Simulation summary

LiAlS2 (P3m1), neutral Li vacancy, 36-atom cell; PBE; mean outward shift of the defect site's first shell of neighbours: -0.178 Å; largest shift of a host atom: 0.197 Å
triclinic ordered TaWSe₃.₅Te₀.₅ (P1), I at the Se position (site 6 of 7), substituted fraction x = 1/14; r2SCAN+D3(BJ); density of states within about 0.4 eV of the Fermi level: 0.350 states/eV per atom
monoclinic ordered AlW₀.₅Mo₁.₅ (P2/m); PBEsol; volume: 15.2 Å³/atom
gamma-InSe (R3m), sheet, 3 layers; LDA; ionization potential: 5.54 eV
trigonal ordered In₀.₅Ga₀.₅P₀.₅Sb₀.₅ (P3m1), Hg at the In position, substituted fraction x = 1/9; PBEsol; density of states within about 0.4 eV of the Fermi level: 0.194 states/eV per atom
tetragonal Ti₅SiN₈ (I4̄), neutral Ti vacancy defect (site 1 of 2), 28-atom cell, chemical potentials of the pure elements; PET-OMat-S (machine-learned potential); formation energy: 10.50 eV
Ti2HfCN2 (C2); PBE+D3(BJ)-ATM; volume: 10.4 Å³/atom
BiPd (P63/mmc), Sb substituting for Bi, 25% Sb; r2SCAN; density of states within about 0.4 eV of the Fermi level: 0.454 states/eV per atom
ZrTe2 (P-3m1); PET-OMAD-S (machine-learned potential) (remark: doubtful: it includes the strain energy of another functional's geometry); formation energy: -0.89 eV/atom [experiment: formation enthalpy -294.1 kJ/mol (powder, 298.15 K, fluorine combustion calorimetry)]
cubic gallium mononitride, C at the N position, substituted fraction x = 1/16; PBE+D3(BJ) (remark: doubtful: it includes the strain energy of another functional's geometry); substitution energy: 3.83 eV
orthorhombic Cs₂Te₃ (Cmc2₁); revPBE; electron effective mass: 0.48 m_e
monoclinic ordered Sb₂Se₁.₅Te₁.₅ (010) surface (C2/m), 6.2 Å thick; PBEsol+D3(BJ) (remark: doubtful: it includes the strain energy of another functional's geometry); surface energy: 0.79 J/m2
elemental silicon (111) surface, H-capped slab of thickness 12.6 Å; PBEsol; ionization potential: 4.74 eV
FeNiB, (010) film, about 8 Å thick ({100} on the underlying tetragonal axes), with Mn for the outermost Fe; PBE; work function: 3.22 eV
tetragonal NiAuLi₂O₄ (100) surface (I4̄m2), 10.8 Å thick; PBE; work function: 4.98 eV
Ga4Se3S (P3m1), neutral Ga vacancy (site 3 of 4), 32-atom cell; PBE+D3(BJ) (remark: doubtful: the moment doesn't fit the electron count, so bands are partly filled on this k-mesh); net spin moment of the cell: 0.556 μB; largest spin moment on one atom: 0.038 μB
C15 Al₂Ca; PBE; lattice constant a: 8.011 Å [experiment: a = 8.02 Å (C15 Laves)]
trigonal PtSeTe (112̄0) surface (P3m1), 9.8 Å thick; r2SCAN (remark: doubtful: it includes the strain energy of another functional's geometry); surface energy: 0.86 J/m2
tetragonal Sc₄YN₅ (I4/m); PBEsol; lattice constant a: 7.189 Å; lattice constant c: 4.566 Å; density: 4.768 g/cm³; mean distance to the nearest neighbour: 2.210 Å; shortest distance between two atoms: 2.191 Å
monoclinic ordered W₀.₇₅Mo₀.₂₅S₁.₅Se₀.₅ (Cm); PBE+D3(BJ); hole mass (harmonic mean over directions): 0.695 m_e
tetragonal YLaP₂O₈ (I4̄m2); SevenNet-0 (machine-learned potential); transverse speed of sound in a polycrystal: 3.082 km/s; elastic Debye temperature: 436.1 K
rhombohedral ordered In₀.₅Ga₀.₅Se₀.₅Te₀.₅ (R3m), sheet, 2-layer; r2SCAN+D3(BJ) (remark: doubtful); electron affinity: 3.52 eV
trigonal TiHf₂N₃ (101̄0) surface (P3̄m1), 8.1 Å thick; PBE; density of states within about 0.2 eV of the Fermi level: 0.444 states/eV per atom
tetragonal CuBiSeO (100) surface (P4/nmm), 3.9 Å thick; PW91; electron affinity: 3.29 eV